Calculated properties

DFT (r2SCAN) predicts that Sc2Co3Ge [P6_3/mmc] has a shear modulus G of 71.3 GPa, a Young's modulus of elasticity of 181 GPa, a ν of 0.27, a theoretical density of 6.51 g/cm3, an inverse volume compressibility of 131 GPa and an elastic anisotropy (universal index) of 0.27.
r2SCAN+U+rVV10 gives CsCu2PtCl8 [R-3] a Drude plasma energy ħΩ_p of 0.35 eV, a root-mean-square Fermi velocity of 0.55 ×10⁵ m/s, a ρλ of 236 ×10⁻¹⁶ Ω m², a lowest plasma frequency ωp of 0.24 eV, a maximum plasma frequency of 0.39 eV and a ρλ along the most favorable axis of 194 ×10⁻¹⁶ Ω m².
DFT (r2SCAN) gives Li3Mg2RhO6 [C2/m] an average Bader volume of Li of 3.0 Å^3, an average Bader volume of Mg of 4.4 Å^3, an average Bader volume of Rh of 10.0 Å^3 and an average Bader volume of O of 13.5 Å^3.
r2SCAN+U+rVV10 predicts that Rb2InTiI6 [P-1] has a mh* (21° from a) of 0.36 m0, a hole effective mass along a direction 2° from [1−1−1] of 0.93 m0 and a hole effective mass along a direction 21° from [11−1] of 2.9 m0.
DFT (r2SCAN) gives La3RuGa3Ge2 [P-62m] an absorptive part ε2 of the interband dielectric function averaged from 800 to 2500 nm of 20.
r2SCAN+rVV10 gives C12H20CoN6O8S2 [C2/m] a hole effective mass along [100] of 13 m0 and an effective hole mass parallel to b of 21 m0.
r2SCAN+U predicts that Ni2Mn3Sb(PO4)6 [P1] has an average Bader volume of Ni of 10.5 Å^3, an average Bader volume of Mn of 7.7 Å^3, an average Bader volume of Sb of 8.7 Å^3, an average Bader volume of P of 2.8 Å^3 and an average Bader volume of O of 15.0 Å^3.
r2SCAN+U gives SrNbV2O8 [P-3m1] an E_f of -2.75 eV per atom.
r2SCAN+rVV10 predicts that Cs3GeS3 [C2/m] has a mean atomic volume of 34.5 Å³ per atom.
r2SCAN+rVV10 predicts that C2H7ClN4S [P2_1/c] has a mean atomic volume of 10.3 Å³ per atom. In experiments on it, the volume is 10.93 Å³/atom (295 K, diffraction).
r2SCAN+rVV10 gives C24H34Cl2N4NiO4P2S4 [P-1] an E_f of -0.25 eV per atom.
hybrid DFT (HSE06) gives EuGe(BO3)2 [R-3] a theoretical direct band gap of 2.43 eV.
r2SCAN+rVV10 gives Cs3InO3 [P21/c] a m* of holes at 14° from the normal to (100) of 12 m0, an effective hole mass parallel to b of 14 m0 and a valence-band hole effective mass at an angle of 14° to c of 19 m0.
r2SCAN+rVV10 gives C7H14Cl2N4O2Zn [P-1] an E(VB) − E(VB−1) of 0.07 eV.
r2SCAN+U gives CaCrO(PO4) [C2/c] an electron effective mass along the b axis of 17 m0 and an effective electron mass at 5° to the a direction of 20 m0.
r2SCAN+rVV10 gives K4Y3PaS8 [R-3m] an average Bader volume of K of 20.5 Å^3, an average Bader volume of Y of 14.8 Å^3, an average Bader volume of Pa of 21.0 Å^3 and an average Bader volume of S of 32.8 Å^3.
r2SCAN+SOC predicts that Ba3BiSb [P21/c] has a valence-band spin splitting Δv of 0.00 meV, a k-linear spin-splitting coefficient of the valence band of 0.00 eV Å, a spin-orbit-induced spin splitting in the conduction band of 0.00 meV and a linear spin-splitting coefficient of the conduction band of 0.00 eV Å.
DFT (r2SCAN) gives RbSbSeO6 [P312] a basal-plane hole effective mass of 14 m0 and an effective mass of holes in the c direction of 36 m0.
DFT (r2SCAN) gives CaFeRhGe2 [I-4m2] an E_f of -0.56 eV per atom.
DFT (r2SCAN) predicts that Ir4GeSi3 [Pm] has a theoretical band gap Eg of 0.00 eV.
DFT (r2SCAN) gives LaZrCu2 [P4/mmm] a magnetization of 0.12 T and a spin polarization ratio at the Fermi level of 34 %.
DFT (r2SCAN) predicts that CsIrF6 [P-1] has an Ir-site μ_spin magnitude (incl. SOC) of 0.79 μ_B.
r2SCAN+rVV10 predicts that Rb3BiNp2Te6 [C2/m] has an average Bader volume of Rb of 30.1 Å^3, an average Bader volume of Bi of 26.9 Å^3, an average Bader volume of Np of 24.4 Å^3 and an average Bader volume of Te of 49.9 Å^3.
r2SCAN+rVV10 predicts that LaSnSb3 [Pbcm] has a number of electrons in occupied 5d states per La atom of 2.2, a lanthanum 5d band centre (filled states only, Fermi level at zero) of -2.78 eV, a number of electrons in occupied 4f states per La atom of 0.2, a lanthanum 4f band centre (filled states only, Fermi level at zero) of -1.59 eV, a number of electrons in occupied 5s states per Sn atom of 1.8 and a tin 5s band centre (filled states only, Fermi level at zero) of -6.48 eV.